Computed values

compound; symmetry; case; theory; remark; volume [Å³/atom]; experimental value
SrInAlTe₄; P4/nbm, no. 125; -; GGA-PBEsol; -; 33.8; -
Ba₂La₄SO₇; R3m, no. 160; -; r²SCAN; -; 21.6; -
Cd3ZnS2Te2; P3m1; at 1.5 GPa; Stillinger-Weber (force field); -; 27.1; -
Mo₃RuCN₃; Pm, no. 6; -; SevenNet-0 (machine-learned potential); -; 10.4; -
LaCo2Ga2; I4/mmm; -; r2SCAN+rVV10; -; 17.0; -
In₂AlN₃; P3m1, no. 156; -; GGA-PBEsol; -; 13.8; -
Mo₂AuC; R3m, no. 160; -; HSE; -; 13.7; -
Si₅GeSn₄; I-4m2, no. 119; -; r²SCAN; -; 26.0; -
Cu₂SnSiS₄; I-42m, no. 121; -; HISS; -; 20.0; -
kesterite-type Cu₂ZnGeTe₄; -; uniaxial [100] strain of -1%; HISS+SOC; -; 27.1; -
Cd3Hg2S5; R3m; -1% uniaxial strain along [0001]; SevenNet-l3i5+D3(BJ) (machine-learned potential); -; 25.5; -
Mg4STe3; Pmn21; -; LDA; -; 29.5; -
Cs₂Al₂As₂S; C2/m, no. 12; under an applied pressure of 6 GPa; B3LYP; -; 26.6; -
HfTa2N; P4/nmm; at 4 GPa; PET-OMat-S (machine-learned potential); -; 14.9; -
Cs₂SnHgBr₆; R-3, no. 148; -; GGA-PBEsol; -; 35.7; -
Cs2NaAlBr5F; I4mm; -; r2SCAN+D3(BJ); -; 29.2; -
Ag2Au3Zn; P4/mmm; -; r²SCAN; -; 16.8; -
A15 Nb₃In; -; -1% (110) biaxial strain; r²SCAN; -; 18.7; unstrained Nb3In (Pm-3n): volume 18.64 Å³/atom (diffraction)
WAlO4; C2/m; +1% biaxial strain in the (001) plane; HSE; -; 9.9; unstrained WAlO4 (C2/m): volume 9.78 Å³/atom (diffraction)
Sr₂CaPbTe₄; P2/m, no. 10; uniaxial [001] strain of +0.5%; MACE-MPA-0 (machine-learned potential); -; 36.2; -
Hg₂Zn₃S₃Te₂; Cm, no. 8; -; PET-OMat-S (machine-learned potential); -; 26.1; -
ZnAlBO₄; I-4, no. 82; -0.8% (001) biaxial strain; r2SCAN+D4; -; 10.0; -
Al₂In₂N₂PAs; Pmm2, no. 25; -; MACE-MPA-0 (machine-learned potential); doubtful: it relaxed to a cell whose proportions differ from the given one's by over 8%; 17.6; -
GeSi₃; R3m, no. 160; -; GGA-PBEsol; -; 20.6; -
LaZnGa; P4/nmm, no. 129; -; revTPSS; -; 22.4; -
Zr3CoNi2Zn3; P-62m; -; r²SCAN; -; 15.4; -
Nb₂W₃C₂N₃; P3m1, no. 156; -; PET-OMAD-S (machine-learned potential); -; 10.5; -
H₂Cl₃; Fdd2, no. 43; -; rVV10; -; 18.7; -
rhombohedral Bi₂Te₃; R-3m, no. 166; under an applied pressure of 3 GPa; GFN1-xTB (tight binding); -; 29.1; Bi2Te3 (R-3m) at ambient pressure: volume 33.95 Å³/atom (diffraction)
HfGe; Cmcm, no. 63; -; PET-OMAD-S (machine-learned potential); -; 17.9; -
zinc blende CaTe; -; -; r²SCAN; -; 44.6; CaTe (Fm-3m): volume 31.93 Å³/atom (diffraction)
orthorhombic V₂O₅; Pmmn, no. 59; -; PET-MAD-S 1.6+D3(BJ) (machine-learned potential); -; 12.5; volume 12.80 Å³/atom (292 K, diffraction)